Within SevenNet-l3i5 (machine-learned potential), KLaO2 (space group #194) is found to have a shear modulus (Hill average) of 31.09 GPa, a Young's modulus (Hill average) of 80.81 GPa, an elastic constant C11 of 150.0 GPa, an elastic constant C12 of 57.76 GPa, an elastic constant C13 of 27.52 GPa and an elastic constant C33 of 100.8 GPa. W2CuPt (space group #123) was studied in PBEsol, where its resistivity at 300 K equals 20 μΩ cm. Within PBEsol, BaYLi2 (space group #123) is found to have a volume of 31 Å³ per atom. Within r2SCAN, Fr2KLaI6 (space group #225) is found to have a volume of 55 Å³ per atom. Within PET-MAD-S 1.6 (machine-learned potential), PdIn2 (space group #140) is found to have a formation energy of -0.4 eV per atom. Within PBEsol, LaTiBiO6 (space group #149) is found to have a mean electron effective mass of 0.58 electron masses. Within r2SCAN+SOC, LaPtSiN (space group #129) is found to have a formation energy of -1.4 eV per atom. RbInS2 (space group #166) was studied in AM05, where its lowest optical phonon at the zone centre (negative if imaginary) equals 69.24 cm⁻¹. YInO2S (space group #99) was studied in HSE06+BSE, where its refractive index at 589 nm with excitons equals 2.317. Zn3Te2Cl2 (space group #199) was studied in r2SCAN, where its lowest optical phonon at the zone centre (negative if imaginary) equals 16.03 cm⁻¹, its mean electronic relative permittivity equals 5.534, its long-wavelength refractive index (mean over directions) equals 2.353 and its birefringence (extraordinary less ordinary index) equals 0.000. Y2In2GaN5 (space group #166) was studied in PBEsol, where its static dielectric constant equals 46. Ga4AlN4As (space group #119) (at 10 GPa) was studied in HSE12, where its calculated band gap equals 0.0 eV. Sr2CuAgAl4Si2 (space group #5) was studied in r2SCAN, where its mean distance from Ag to its 4 nearest neighbours equals 2.670 Å and its mean distance from Cu to its 4 nearest neighbours equals 2.530 Å. NbSi5C6 (space group #156) was studied in PBEsol+DMFT, where its largest lasting moment of a d shell in the paramagnet equals 0.169 μB, its largest instantaneous moment of a d shell equals 1.634 μB and its mass enhancement of the quasiparticles equals 1.080. Within r2SCAN0+SOC, NaInSnF6 (space group #149) is found to have a calculated smallest direct gap of 5.198 eV. strontium zirconate (space group #62) (biaxially strained by +2% in the (001) plane, cell otherwise fixed) was studied in PBEsol (remark: without LO-TO splitting), where its highest zone-center phonon frequency equals 740 cm⁻¹. Within r2SCAN, Cu3TaSe2STe (space group #8) is found to have a formation energy of -0.6 eV per atom. TaPt5 (space group #12) was studied in HSE06, where its formation energy equals -0.7 eV per atom. Within HSE06, CdInSbSe (space group #160) is found to have a formation energy of -0.5 eV per atom. 1T-tin diselenide was studied in LDA, where its median energy of the optical transitions equals 3.544 eV. Within r2SCAN+D3(BJ)-ATM, YSc5Al4 (space group #123) is found to have a formation energy of -0.4 eV per atom. ZrRu4Ga3 (space group #123) was studied in LDA (VWN), where its density of states within about 0.2 eV of the Fermi level equals 0.790 states/eV per atom. Within PBEsol, FrCdCl3 (space group #221) (shear strain of +1.5% between the [110] and [001] directions) is found to have an energy relative to the unstrained cell of 0.279 meV/atom and a shear stress of 0.215 GPa. Within LDA, carbon disulfide (space group #167) (remark: without LO-TO splitting) is found to have a highest zone-center phonon frequency of 1562 cm⁻¹. As measured, CS2 (Cmce) has a highest zone-centre phonon of 1530 cm⁻¹ (ATR infrared).